Calculated properties

| Formula | Space group | System | Functional | Remark | Result | experiment |
|---|---|---|---|---|---|---|
| TlNaCu₂Se₂ | P3̄m1 | in the unit cell of KNaCu₂Se₂ | DFT-HSE06 | - | calculated direct gap Eg,dir 1.173 eV | - |
| KBiF₄ | P4/mmm | - | SevenNet-l3i5 (machine-learned potential) | - | bulk modulus 53 GPa | - |
| Nb2MoZn | P4/mmm | -2.25% uniaxial strain along [110], other dimensions held | DFT-r2SCAN | - | density of states N(E) averaged over approximately EF ± 0.2 eV 0.437 states/eV per atom; strain energy Es 8.235 meV per atom; uniaxial stress (+ tensile, − compressive) -7.379 GPa | - |
| Si7C | Pmm2 | -2.4% uniaxial strain along [010] | DFT-PBEsol | - | lowest optical-branch frequency at the BZ center (negative for an imaginary mode) 116.6 cm-1 | - |
| ordered Sr₀.₅Ca₀.₅O | R3̄m | biaxial ε∥ = -3%, (112̄0) plane | DFT-PBEsol | - | lowest optical-branch frequency at the BZ center (negative for an imaginary mode) 144.8 cm-1; lattice thermal conductivity (κxx + κyy + κzz)/3 at 300 K 9.811 W/m·K; κL (⊥ c, 300 K) 9.980 W/m·K; lattice thermal conductivity κL along c at 300 K 9.473 W/m·K; average κL at 300 K (isotopically pure) 9.893 W/m·K | - |
| V₃NbC₂N₂ | Pmm2 | - | DFT (LDA) | - | net magnetic moment μ 0.00 Bohr magnetons per atom | - |
| RaSrSe2 | R-3m | - | PET-MAD-S 1.6 (machine-learned potential) | - | Hill shear modulus 24.74 GPa; Young's modulus (Voigt–Reuss–Hill average) 60.97 GPa; elastic stiffness c11 68.50 GPa; elastic stiffness c12 20.17 GPa; elastic stiffness c13 25.17 GPa; elastic stiffness c33 63.54 GPa | - |
| gadolinium pyrosilicate | C2/m | biaxial ε∥ = +1.5%, (100) plane | DFT-PBEsol | without LO-TO splitting | top zone-centre optical mode 1047 cm-1 | - |
| CmPd₂ | Fd3̄m | - | DFT-PBEsol | not the ground state | mean atomic volume 18.4 Å^3/atom | - |
| Sn2GeSi | P-4m2 | at 8 GPa | DFT-HSE06 | - | calculated band-gap energy 0.69 eV | - |
| CsAuCaTe₂ | Cmme | - | DFT (LDA) | doubtful: it includes the strain energy of another functional's geometry | heat of formation -0.93 eV per atom | - |
| Pd2AgZn | P4/mmm | on the lattice of Au2AgZn | rMS-RPBEl | doubtful | mean magnitude of the group velocity on the Fermi surface 9.312 10⁵ m/s | - |
| Ti₃SiN₂ | P6₃/mmc | - | DFT-PBEsol | - | lowest optical-branch frequency at the BZ center (negative for an imaginary mode) 93.06 cm-1; e-ph resistivity at 300 K (I ∥ ab) 41.82 μΩ·cm; phonon contribution to the c-axis resistivity at 300 K 53.79 μΩ·cm; electron-phonon interaction constant lambda 0.448; electron mean free path at 300 K 4.112 nm | - |
| Ba₄RhAsBr₂ | P2/m | - | DFT-r2SCAN | doubtful | hole effective mass (harmonic mean over directions) 1.405 m0 | - |
| GaAlB₂Sb₄ | Pmm2 | biaxial ε∥ = +2%, (001) plane | optPBE-vdW | - | calculated band-gap energy 0.00 eV | - |
| Yb₂AgPtSb₂ | P4̄m2 | - | rMS-RPBEl | doubtful | density of states N(E) averaged over approximately EF ± 0.4 eV 0.419 states/eV per atom | - |
| Ca3GaO | Pm-3m | - | DFT-PBEsol | - | density of states N(E) averaged over approximately EF ± 0.2 eV 0.737 states/eV per atom | - |
| Hf6Ag5Au | Cmm2 | - | PET-OMat-S (machine-learned potential) | - | bulk modulus 116 GPa | - |
| CaCu₂Al | R3̄m | - | DFT-PBEsol | - | ⟨ρλ⟩ (orientational average) 10.18 10⁻¹⁶ Ω m²; basal-plane resistivity scaling figure of merit (ρ0λ) 8.127 10⁻¹⁶ Ω m²; product of resistivity and electron mean free path along the c direction 20.55 10⁻¹⁶ Ω m²; Poisson's ratio from the Hill-averaged bulk and shear moduli 0.262; speed of sound (longitudinal, polycrystalline) 5.002 km/s; shear sound speed (polycrystalline) 2.843 km/s | - |
| Au2HgGeS2Te2 | C2 | - | DFT-r2SCAN | - | lowest optical-branch frequency at the BZ center (negative for an imaginary mode) 25.82 cm-1; ⟨ε∞⟩ 8.721; n∞ (orientational average) 2.953 | - |
| zinc-blende Si₀.₅Ge₀.₅ | - | strained +1.2% in shear between [001] and [110] | DFT-r2SCAN | - | lowest optical-branch frequency at the BZ center (negative for an imaginary mode) 412.8 cm-1; lattice thermal conductivity (κxx + κyy + κzz)/3 at 300 K 130.3 W/m·K; average κL at 300 K (isotopically pure) 195.8 W/m·K | - |
| MgAgAl₄ | C2/m | biaxial ε∥ = +0.8%, (001) plane | DFT-PBEsol | - | density of states N(E) averaged over approximately EF ± 0.2 eV 0.374 states/eV per atom; strain energy Es 0.823 meV per atom; mean biaxial stress (tension positive) 0.843 GPa | - |
| K2RbSc3Te6 | Cm | - | PET-OMat-S (machine-learned potential) | - | Hill shear modulus 16.79 GPa; Young's modulus (Voigt–Reuss–Hill average) 42.28 GPa; highest zone-center phonon frequency of the computed cell 230.1 cm-1; RbScTe₂–KScTe₂ mixing energy (R3m endmembers as reference) 2.012 meV per atom; Poisson's ratio from the Hill-averaged bulk and shear moduli 0.259; speed of sound (longitudinal, polycrystalline) 3.442 km/s | - |
| CaAg₂ | Imma | biaxial ε∥ = +3%, (010) plane | DFT (LDA) | - | mean atomic volume 22.1 Å^3/atom | unstrained CaAg2 (Imma): volume = 23.05 Å³/atom (diffraction) |